Simulation summary

We ran DFT-HSE06 on hawleyite (cadmium sulphide) and found that its calculated least direct gap is 2.11 eV and its calculated band gap with spin-orbit coupling is 2.09 eV. In the lab, it shows a band gap of 2.42 eV (sphalerite, 298 K).
We ran HSE06+D3 on Sr2In2SeS4 (No. 164) and found that its calculated least direct gap is 0.96 eV, its calculated band gap with spin-orbit coupling is 0.84 eV, its density is 4.24 g/cm³ and its energy above competing phases is 114 meV/atom.
When zinc beryllium sulfide (ZnBe2S3) (No. 43) is calculated with DFT-HSE06, the calculated least direct gap is 4.08 eV.
We ran HSEsol on spinel ZnSc2Se4 and found that its calculated least direct gap is 0.88 eV, its density is 4.82 g/cm³ and its energy above competing phases is 14 meV/atom. As measured, it has a band gap of 1.35 eV (powder, diffuse reflectance).
We ran r2SCANh on barium indium oxide (BaIn2O4) (No. 173) and found that its calculated least direct gap is 2.87 eV, its calculated band gap with spin-orbit coupling is 2.87 eV, its density is 5.56 g/cm³ and its energy above competing phases is 140 meV/atom. Experiment gives BaIn2O4 (monoclinic, P21/c) a band gap of 2.8 eV (powder, diffuse reflectance).
When yttrium indium selenide (YInSe3) (No. 36) is calculated with HSE06+D3, the calculated least direct gap is 2.23 eV, the density is 5.24 g/cm³ and the energy above competing phases is 58 meV/atom.
We ran DFT-HSE06 on calcite-type ferric borate and found that its calculated least direct gap is 3.69 eV.
When orthorhombic rubidium calcium fluoride is calculated with DFT-HSE06, the calculated least direct gap is 8.80 eV. Experiment gives RbCaF3 (Pm-3m) a band gap of 10.9 eV.
We ran DFT-HSE06 on BaIn2P2 (P21/m) and found that its calculated least direct gap is 0.91 eV.
When La3InTe6 (P-1) is calculated with r2SCAN+rVV10, the calculated least direct gap is 0.81 eV.
We ran HSE06+D3 on LaSI (Pbca) and found that its calculated least direct gap is 3.01 eV, its density is 5.44 g/cm³ and its energy above competing phases is -4 meV/atom. Experiment gives LaSI (Pbca) a density of 5.18 g/cm³ (orthorhombic, X-ray density).
When ν-dysprosium borate is calculated with DFT-HSE06 (remark: 4f levels left out), the calculated least direct gap is 7.27 eV and the calculated band gap with spin-orbit coupling is 7.25 eV.